## Os₂Ge₃ [Pbcn, no. 60]
r²SCAN+rVV10 results
theoretical band-gap energy: 0.9 eV

## AgBTe₂ [I4̄2d, no. 122]
HSE06 hybrid DFT results
theoretical band-gap energy: 1.8 eV

## CaHI [P4/nmm, no. 129]
HSE06+D3 results
theoretical band-gap energy: 3.9 eV

## Rb₂AgRhI₆ [Fm3̄m, no. 225]
HSE06 hybrid DFT results
theoretical band-gap energy: 0.6 eV

## LiBePO₄ [Pna2₁, no. 33]
r²SCAN+rVV10 results
theoretical band-gap energy: 7.2 eV

## LiTb₃SnTe₃ [Pm3̄m, no. 221]
HSE06 hybrid DFT results
remark: 4f levels left out
theoretical band-gap energy: 0.0 eV

## ordered AgTe₀.₅S₁.₅ [Cc, no. 9]
DD-r²SCANH with spin-orbit coupling results
theoretical band-gap energy: 1.9 eV

## α-SnO [P4/nmm, no. 129]
HSE06 with spin-orbit coupling results
theoretical band-gap energy: 0.5 eV
experimental value: band gap = 0.7 eV (indirect, optical absorption)

## PbLaO2Cl [I4mm]
HSE06 hybrid DFT results
theoretical band-gap energy: 4.0 eV

## NaBCl₄ [I4̄2m, no. 121]
HSE06 hybrid DFT results
theoretical band-gap energy: 6.8 eV

## KNaCeTeO₆ [C2, no. 5], spin-unpolarized
r²SCAN+rVV10 results
theoretical band-gap energy: 2.4 eV

## Na₄CaSb₂ [R3̄m, no. 166], start: r²SCAN
GW (G₀W₀@r²SCAN) results
theoretical band-gap energy: 1.8 eV

## 4Hc-TaSe₂
optB86b-vdW results
theoretical band-gap energy: 0.0 eV
experimental value: TaSe2 (phase not stated): band gap = 0 eV (a metal, no gap)

## Ba₃PCl₃ [Pm3̄m, no. 221]
DD-RSH-CAM with spin-orbit coupling results
theoretical band-gap energy: 2.4 eV

## Rb₂MgGeCl₆ [P2₁, no. 4]
r²SCAN+rVV10 results
theoretical band-gap energy: 3.0 eV

## Cu₂ZnGeSe₄ [I4̄, no. 82]
HSE06 hybrid DFT results
theoretical band-gap energy: 1.2 eV
experimental value: band gap = 1.38 eV (powder, diffuse reflectance)